At the DFT-r2SCAN level, IrZnB (P4/nmm) shows a volume of 12 Å³/atom.
At the rev-vdW-DF2 level, Ca4PbI4 (C2/m) shows a volume of 38 Å³/atom.
At the r2SCAN+rVV10 level, KNaThP2 (P-3m1) shows a volume of 28 Å³/atom.
At the DFT-r2SCAN level, Sc2RhGa (P4/mmm) shows a volume of 18 Å³/atom.
At the r2SCAN+rVV10 level, technetium trioxide fluoride (Cmc21) shows a volume of 15 Å³/atom. Experimentally, TcO3F (P21/c) has a volume of 13.40 Å³/atom (158 K, diffraction).
According to DFT-r2SCAN, PaRu3Be (Pm-3m) (no spin) has a volume of 15 Å³/atom.
At the DFT-r2SCAN level, Cs2BaNb2O7 (C2/m) shows a volume of 17 Å³/atom.
At the DFT-PBE level, Cs4Pt8Cd3Zn (P2/m) shows a volume of 31 Å³/atom.
According to DFT-r2SCAN, LaIrAl (P4/nmm) has a volume of 22 Å³/atom.
At the vdW-DF-cx level, SrGeCl4 (P21) shows a volume of 25 Å³/atom.
At the DFT-r2SCAN level, LiMg2TcH6 (R-3) (no spin) shows a volume of 8 Å³/atom.
According to r2SCAN+rVV10, KCu4Te3 (P4/mmm) has a volume of 23 Å³/atom.